Computed values

When a silver-on-zirconium substitution in zirconium nickel silicide ZrNi2Si2 (space group I4/mmm) (1 out of 5) is calculated with PBEsol, the average DOS within approximately ±0.4 eV of the Fermi level is 0.564 states/eV per atom.
When PuSb (space group Fm-3m) is calculated with BEEF-vdW, the magnetic moment per atom is 2.53 μB per atom. Experimentally, it has a saturation moment per atom of 0.34 μB (single crystal, 5 K, SQUID magnetization).
When the (001) facet of DyNiIn2 intermetallic (space group Cmcm) (3.7 Å thick film) is calculated with PBEsol, the E_vac − E_F is 3.96 eV.
When an yttrium-on-scandium substitution (9-fold site) in Sc4N2Te3 (space group Pnma) (1 out of 16) is calculated with HSE06, the theoretical largest energy gap near the Fermi level is 1.824 eV and the theoretical E_LUMO − E_HOMO is 1.824 eV.